Calculated properties

Calculations on K₂HgF₆ (Fm-3m) with PBE yield a volume of 18.4 Å³/atom. Calculations on CsAg₂TeCl (I4mm) with r2SCAN yield a formation energy of -0.83 eV/atom. With r²SCAN+U, we obtain for CoF₄ (P2₁/c) a volume of 12.3 Å³/atom. With r2SCAN, we obtain for Al3CrO6 (R3) a calculated least direct gap of 3.19 eV. Calculations on CuFe₂TiS₄ (P-42c) with r2SCAN yield a largest atomic moment of 3.00 μB, a magnetisation of 0.00 T, a size of the spin polarisation at Fermi level of 21 % and a lead of parallel spins over the best other order of -33 meV per magnetic atom. Calculations on Ba₃AcAs₃ (R3c) with r²SCAN+rVV10 yield a density of 6.02 g/cm³ and a cohesive energy of 4.32 eV/atom. Calculations on Ba3SrNb2O9 (P-3m1) with r2SCAN yield a magnetic moment of 0.00 μB/atom. Calculations on Cs₂LiVS₄ (Fddd) with PBE yield a density of 2.90 g/cm³, an energy above competing phases of -39 meV/atom and a cohesive energy of 3.82 eV/atom. With r²SCANh, we obtain for K₃O(N₃) (Cmmm) a magnetic moment of 0.00 μB/atom. With r2SCAN, we obtain for GaV4S8 (F-43m) a volume of 17.6 Å³/atom. In experiments on GaV4S8 (F-43m), the volume is 17.34 Å³/atom (diffraction). Calculations on RbCu₂Br₃ (Cmcm) with r2SCAN yield a shear modulus of 8 GPa and a Young's modulus of 20 GPa. With r2SCAN, we obtain for Ti6Ni7 (R-3m) a volume of 13.0 Å³/atom.